| Compound | Symmetry | Case | lab value | Functional | Remark | Result |
|---|---|---|---|---|---|---|
| TaPd2 | I4/mmm | - | - | MACE-MPA-0 (machine-learned potential) | - | lowest ω_opt(Γ) (< 0 if imaginary) 133.7 cm-1 |
| LuTaGe4 | Amm2 | - | - | rev-vdW-DF2 | doubtful: it includes the strain energy of another functional's geometry | heat of formation -0.4 eV per atom |
| Ga5AlP2As4 | R3 | - | - | SevenNet-0 (machine-learned potential) | - | Voigt–Reuss–Hill shear modulus 30.30 GPa; polycrystalline Young's modulus (Hill) 78.96 GPa; elastic modulus C11 107.7 GPa; elastic modulus C12 48.51 GPa; elastic modulus C13 41.86 GPa; elastic modulus C33 121.8 GPa |
| In2GaBP4 | Pmm2 | lattice parameters set to In2GaBAs4 values | - | WC | - | calculated Eg (direct) 0.188 eV |
| Mg2AgAlSe4 | I-42m | +1.6% isotropic strain within the (001) plane | - | DFT-r2SCAN | - | E_strained − E_unstrained 1.917 meV/atom; mean in-plane stress (negative in compression) 0.739 GPa |
| ordered Sn0.5Ge0.4Si0.1 | Imm2 | applied [001]–[100] shear of +1.5% | - | PET-MAD-S 1.6 (machine-learned potential) | - | lowest ω_opt(Γ) (< 0 if imaginary) 38.61 cm-1 |
| MgPb4Te2S2Se | C2/m | - | - | TM | - | calculated energy gap 0.6 eV |
| TiMoSSe3 | P3m1 | +1.6% biaxial strain in the (0001) plane | - | r2SCAN+D3(BJ) | - | strain component in the direction normal to (0001) -0.731 % |
| PdNiGe | P4/nmm | uniaxially strained by -1% along [001] | - | DFT-r2SCAN | - | density of states within about 0.2 eV of the Fermi energy 0.159 states/eV per atom; unscreened plasma energy averaged over polarisation directions 3.503 eV; ħω_p,ab 3.577 eV; Drude plasma frequency for light polarized along c 3.350 eV; ρ × λ (directional average) 26.47 10⁻¹⁶ Ω m²; in-plane ρλ product 24.95 10⁻¹⁶ Ω m² |
| CoCu2Al | Pmmm | - | - | SevenNet-l3i5 (machine-learned potential) | - | heat of formation -0.2 eV per atom |
| Ag4Zn2Al | I4/mmm | - | - | MACE-MPA-0 (machine-learned potential) | doubtful: it relaxed to a cell whose proportions differ from the given one's by over 8% | elastic modulus C44 43.58 GPa; Poisson's ratio νH in the Hill approximation 0.377; polycrystalline longitudinal sound velocity 3.624 km s⁻¹; polycrystalline shear wave velocity 1.612 km s⁻¹; Debye characteristic temperature from elastic data 207.6 K |
| WMnNiAl | F-43m | - | - | DFT-HSE06 | - | bulk modulus 242 GPa |
| PdNiCuSi | I-4m2 | - | - | rMS-RPBEl | - | heat of formation -0.4 eV per atom |
| Al6N5P | P31m | +1.2% biaxial strain in the (0001) plane | - | DFT-r2SCAN | - | E_strained − E_unstrained 4.024 meV/atom; mean in-plane stress (negative in compression) 4.677 GPa |
| ZrNbV2Ge2 | P4mm | - | - | DFT-r2SCAN | - | density of states within about 0.2 eV of the Fermi energy 0.399 states/eV per atom; unscreened plasma energy averaged over polarisation directions 3.395 eV; ħω_p,ab 3.817 eV; Drude plasma frequency for light polarized along c 2.334 eV; ρ × λ (directional average) 18.75 10⁻¹⁶ Ω m²; in-plane ρλ product 15.16 10⁻¹⁶ Ω m² |
| Ti4N3 | I4/mmm | - | - | DFT-PBEsol | - | density of states within about 0.2 eV of the Fermi energy 0.528 states/eV per atom; Voigt–Reuss–Hill shear modulus 131.5 GPa; polycrystalline Young's modulus (Hill) 335.6 GPa; elastic modulus C11 426.3 GPa; elastic modulus C12 203.3 GPa; elastic modulus C13 132.7 GPa |
| InAl2As3 | Imm2 | -3.6% biaxial strain in (001), no Poisson relaxation | - | GFN1-xTB (tight binding) | - | lowest ω_opt(Γ) (< 0 if imaginary) -52.17 cm-1 |
| LiCu2VSe4 | P-42m | - | - | HISS+SOC | - | volume per atom 25 Å³ per atom |
| VIr2Ni2 | C2/m | - | - | PET-OMat-S (machine-learned potential) | without LO-TO splitting | ω_max(Γ) 226 cm-1 |
| NiAs-type barium oxide | - | uniaxially strained by +2.4% along [1-100] | unstrained BaO (Fm-3m): highest zone-centre phonon = 146 cm⁻¹ (infrared TO mode) | DFT-PBEsol | without LO-TO splitting | ω_max(Γ) 425 cm-1 |
| Sb2Ga3BP6 | Pmm2 | - | - | rev-vdW-DF2 | - | density of states within about 0.4 eV of the Fermi energy 0.148 states/eV per atom |
| Mo4N3 | Cmmm | - | - | DFT-PBEsol | - | lowest ω_opt(Γ) (< 0 if imaginary) 161.0 cm-1 |
| YPd6Ga | P4/mmm | - | - | AM05 | - | calculated energy gap 0.0 eV |
| ZnO | R3m | +4.5% uniaxial strain along [0001] | - | DFT-r2SCAN | - | E_strained − E_unstrained 12.37 meV/atom; longitudinal stress in uniaxial tension (+) or compression (−) 7.774 GPa |